TiZr$_{3}$O$_{8}$ (P2/m, no. 10) (lattice parameters set to TiRu$_{3}$O$_{8}$ values) was studied in HSE06, where its calculated bandgap equals 4.53 eV.

Within HSE06@PBE, GaAlN2 (P3m1) (+1.5% biaxial strain in the (11-20) plane) is found to have a calculated bandgap of 3.68 eV.

Ga3As2Sb (Cm) (+1.6% uniaxial strain along [001]) was studied in PBE, where its calculated bandgap equals 0.00 eV.

Mo$_{2}$S$_{3}$Se (Pmm2, no. 25) was studied in HSE06@PBE, where its calculated bandgap equals 1.23 eV. As measured, Mo2S3Se (alloy, P63/mmc) has an optical gap of 1.79 eV (1 layer, photoluminescence).

ScPb$_{2}$TaS$_{6}$ (Fm$\bar{3}$m, no. 225) was studied in r2SCAN, where its calculated bandgap equals 0.42 eV.

Within r2SCANh, Cd$_{2}$Zn$_{2}$S$_{3}$Se (R3m, no. 160) (+3% strain along the [0001] axis, no transverse cell relaxation) is found to have a calculated bandgap of 1.34 eV.

Within GW (G0W0 from PBE), SnSi$_{3}$C$_{4}$ (P$\bar{4}$3m, no. 215) (+1% biaxial strain parallel to (111)) is found to have a calculated bandgap of 2.39 eV.

A two-dimensional structure of TiS$_{2}$ (lattice parameters set to SnS$_{2}$ values) was studied in LDA, where its calculated bandgap equals 0.52 eV.

Sn4S5Se3 (R3m) (-2.25% uniaxial strain along [1-100]) was studied in GLLB-SC, where its calculated bandgap equals 1.24 eV. Experimentally, unstrained SnS1.25Se0.75 (alloy, P-3m1) has an optical gap of 1.71 eV (300 K, piezoreflectance).

VNb$_{5}$C$_{6}$ (R32, no. 155) (at 3 GPa) was studied in PBE, where its calculated bandgap equals 0.00 eV.

BaSrZr2O6 (P4/mmm) was studied in PBE, where its calculated bandgap equals 3.21 eV.

Within HSE06@PBE, thortveitite-type In$_{2}$Si$_{2}$O$_{7}$ (+1% biaxial strain parallel to (001)) is found to have a calculated bandgap of 4.61 eV.